[PBEsol] dicalcium silicate (space group P2₁/c), -3% uniaxial strain along [100]: volume per atom = 13 Å³ per atom [lab value: unstrained Ca2SiO4 (P21/c): volume = 12.24 Å³/atom (diffraction)]
[r²SCAN] Co₂FeSi (space group Fm-3m): volume per atom = 11 Å³ per atom
[PBE] La₂Au₃Sb (space group Pmm2), +1% biaxial strain in the (001) plane: volume per atom = 26 Å³ per atom
[PBE] SnSi3Ge4 (space group Amm2): volume per atom = 24 Å³ per atom
[GFN1-xTB (tight binding)] PbSi₇C₈ (space group R3m): volume per atom = 12 Å³ per atom
[revTPSS] C15 CaPd₂ (space group Fd-3m), at 8 GPa: volume per atom = 17 Å³ per atom
[GFN1-xTB (tight binding)] 24R-silicon carbide (space group R3m), +2% biaxial strain in the (0001) plane: volume per atom = 12 Å³ per atom [lab value: unstrained SiC (24-layer polytype, R3m): volume = 10.37 Å³/atom (diffraction)]
[PBEsol] Na2O6IBr (space group Cm): volume per atom = 21 Å³ per atom